Computed values

Formula; Symmetry; Case; experiment; Theory; Result
rhombohedral graphite (carbon); -; at 4.5 gigapascals; C (R-3m) at ambient pressure: volume = 8.74 Å³/atom (diffraction); rev-vdW-DF2; volume 8.0 Å³ per atom
Zn3MgTe2SSe; No. 38; -; -; GGA-PBEsol; volume 25.2 Å³ per atom
MgLiKTe2; No. 119; -; -; GGA-PBEsol; electron effective mass 0.21 electron masses
Ir2SbAsSe2; No. 4; -; -; r²SCAN+D3(BJ)-ATM; "mean electronic relative permittivity 15.78; long-wavelength refractive index (mean over directions) 3.972"